Formula, Space group, Case, Theory, Remark, ω_max(Γ) [cm⁻¹], experiment
Ag3TiF7, R3m, "ε_[11-20] = -1%, uniaxial", GGA-PBEsol, without LO-TO splitting, 538, -
ordered AlP0.5Sb0.5, C2/m, lattice fixed to that of Ga2PSb, HSE12s, without LO-TO splitting, 304, -
NbMo5Ir2, P-4m2, -, MACE-MPA-0 (machine-learned potential), without LO-TO splitting, 213, -
AlB2N3, Cm, external pressure of 7.5 GPa, rev-vdW-DF2, without LO-TO splitting, 1323, -
NaLi2YP2, P-3m1, -, MACE-MPA-0 (machine-learned potential), without LO-TO splitting, 441, -
K6Au4BrCl, I4/mmm, -, MACE-MPA-0 (machine-learned potential), without LO-TO splitting, 137, -
B20 NiSi, P213, -2.4% uniaxial strain along [111], GGA-PBEsol, without LO-TO splitting, 396, "NiSi (Pnma): highest zone-centre phonon 398 cm⁻¹ (film, Raman scattering at room temperature)"
ordered HgS0.75Te0.25, P3m1, -, GGA-PBEsol, without LO-TO splitting, 272, -